How well do first-principles methods describe double perovskite Ca2CoTeO6?

Highest zone-center phonon (calculated without LO-TO splitting)
- calculated, PBEsol: 614.2 cm⁻¹
- calculated, SevenNet-0 (machine-learned potential): 649.3 cm⁻¹
- calculated, r²SCAN+U: 707 cm⁻¹
- experiment: 725 cm⁻¹ (powder, 295 K, unpolarised Raman scattering)